How well do first-principles methods describe Eu2SiO4 (Pnma)?

Net moment
- calculated, r2SCAN: 2 μB/atom
- lab: 1.71 μB (saturation moment per atom, orthorhombic, powder, 0 K)
- lab: 1.86 μB (saturation moment per atom, orthorhombic, single crystal, 0 K)

Volume
- calculated, r2SCAN: 13.73 Å³/atom
- lab: 14.10 Å³/atom (diffraction)